First-principles data

perovskite barium tin oxide | AMSET without the carriers' screening of phonons (r2SCAN's bands fitted to HSE06's, with spin-orbit coupling) | share of polar phonons in the pure crystal's scattering of holes at 900 K: 97 % | ratio of the best axis's peak power factor with holes at 900 K by AMSET to the worst axis's at that doping: 1.0 | peak power factor with holes at 900 K by AMSET along the best axis: 6.1 μW/(cm K²) | conductivity with 10¹⁹ holes per cm³ at 900 K by AMSET: 1 S/cm | mobility with 10¹⁹ holes per cm³ at 900 K by AMSET: 1 cm²/(V s)
Ca1 Fe2 Na3 O12 P3 (R-3c) | r2SCAN+U | lowest optical vibration: -345 cm⁻¹
La1 Mo2 O8 Tl1 (I-4) | HSE06 | calculated least direct gap: 3.23 eV | calculated band gap with spin-orbit coupling: 3.04 eV
antiperovskite MgNi3C | r2SCAN, Reuss's bound at 300 K | Reuss bulk modulus at 300 K by r2SCAN: 179.4 GPa; vs expt.: bulk modulus = 156.9 GPa (powder, synchrotron XRD in a diamond anvil cell to 32 GPa)
B6 Nb1 Y1 Zr1 (P6mm) | r2SCAN | shear modulus: 219 GPa | Young's modulus: 499 GPa
Na1 S2 Ta1 (P-6m2) | DD-r2SCANH with spin-orbit coupling | calculated band gap: 1.0 eV
Sb4 Th3 (I-43d), temperature: 600, carriers: electrons, doping: 19 | r2SCAN | mobility of electrons at 600 K by AMSET along the second-best axis: 130 cm²/(V s) | share of polar phonons in the pure crystal's scattering of electrons at 600 K: 96 % | rate at which polar phonons scatter electrons in the pure crystal at 600 K: 31.1 per ps | mobility with 10¹⁹ electrons per cm³ at 600 K by AMSET: 125 cm²/(V s) | conductivity with 10¹⁹ electrons per cm³ at 600 K by AMSET: 725 S/cm | peak power factor with electrons at 600 K by AMSET along the best axis: 29.7 μW/(cm K²)
Pu2C3-type yttrium sesquicarbide | r2SCAN | net magnetic moment: 0.0 μB/atom
(001)-oriented Al9 Co1 Ga2 Sc3 surface (P4/mmm), without spin polarization | r2SCAN | surface energy: 1.2 J/m2
Cu(IO3)2 (P21) | r2SCAN+U | shear modulus: 21 GPa | Young's modulus: 52 GPa
Li2PbSe3 (Cmc21) | r2SCAN+rVV10 | net magnetic moment: 0.0 μB/atom
Au1 Bi1 O3 (Pbcm) | r2SCAN | shear modulus: 36 GPa | Young's modulus: 95 GPa
Ca3AlSb3 (Pnma) | r2SCAN | density: 4.10 g/cm³ | energy above competing phases: -15 meV/atom | cohesive energy: 3.52 eV/atom; vs expt.: density = 4.14 g/cm³ (orthorhombic, calculated from X-ray cell)
(100)-oriented Bi1 Ca7 F16 Li1 Lu2 S4 surface (I4mm) | r2SCAN+rVV10 | surface energy: 0.8 J/m2
nickel monosulfide (P213) | r2SCAN | bulk modulus: 83 GPa; vs expt.: NiS (NiAs type, P63/mmc): bulk modulus = 156 GPa (isothermal, powder XRD)
(0001)-oriented Ba2 C6 F3 surface (P-3m1) | r2SCAN | surface energy: 0.4 J/m2